C9H6OS (Pc): calculated and measured properties

Volume: calculated: r2SCAN+rVV10 10.32 Å³/atom | experiment: 10.99 Å³/atom (293 K, diffraction)